Calculated properties

formula & space group & case & experiment & method & cell volume per atom [Å³/atom] \\
\hline
Zr3Ta3Ga4 & Amm2 & +1.6% biaxial strain in the (001) plane & - & PET-OMat-S (machine-learned potential) & 18.7 \\
Pd & - & -2% (001) biaxial strain & unstrained Pd (Fm-3m): volume = 14.75 Å³/atom (diffraction) & MEAM (force field) & 14.5 \\
CuAu-I ordered InGaAs2 & - & -0.75% (001) biaxial strain & - & PET-MAD-S 1.6 (machine-learned potential) & 25.4 \\
B4N3Sb & P-6m2 & - & - & RPBE+D3 & 13.2 \\
HfZrS4 & #119 & - & - & SevenNet-0+D3(BJ) (machine-learned potential) & 22.3 \\
NaBeAs & P63/mmc & started as P63mc & volume = 18.85 Å³/atom (diffraction) & DFT-PBE & 19.1 \\
MgZn3O4 & Cm & +4.5% biaxial strain in the (001) plane & - & DFT-PBE & 12.8 \\
zinc-blende GaP & F-43m & - & volume = 20.24 Å³/atom (diffraction) & DFT-PBE & 21.0 \\
CaO & - & under 4 GPa & CaO (Fm-3m) at ambient pressure: volume = 13.94 Å³/atom (298 K, diffraction) & rigid-ion Morse (force field) & 13.2 \\
HfZr2GeO8 & #115 & - & - & MACE-MPA-0 (machine-learned potential) & 11.4 \\
Zn3SSe2 & #156 & - & - & DFT (LDA) & 20.8 \\
AuSbS2 & C2/m & - & - & DFT-PBE & 22.0 \\